Simulation summary

Compound	Space group	Theory	Volume [Å³ per atom]	experiment
Pd$_6$PtAu	P4/mmm, no. 123	r²SCAN	15	-
Hf$_4$CuSi$_4$	C2/m, no. 12	r²SCAN	16	volume 16.43 Å³/atom (296 K, diffraction)
ScPt$_2$In	P6$_3$/mmc, no. 194	r²SCAN	19	-
Mn$_3$B$_2$	P4/mbm, no. 127	r²SCAN	9	-
ErCoGa	Pnma, no. 62	r²SCAN	18	volume 17.64 Å³/atom (diffraction)
LiMg(SO4)F	P-1	r²SCAN	11	-
Ba$_4$NTe	C2/c, no. 15	r2SCAN+rVV10	46	-
Ca$_2$MgIr$_2$	C2/c, no. 15	r²SCAN	22	-
CaYbI4	P2/m	r2SCAN+rVV10	40	-
Ti3Mo2Co	P4/mmm	r²SCAN	15	-
WNi$_{15}$Al$_4$	P4/mmm, no. 123	r²SCAN	11	-
Np$_6$PuO$_{12}$	R$\bar{3}$, no. 148	r²SCAN	15	-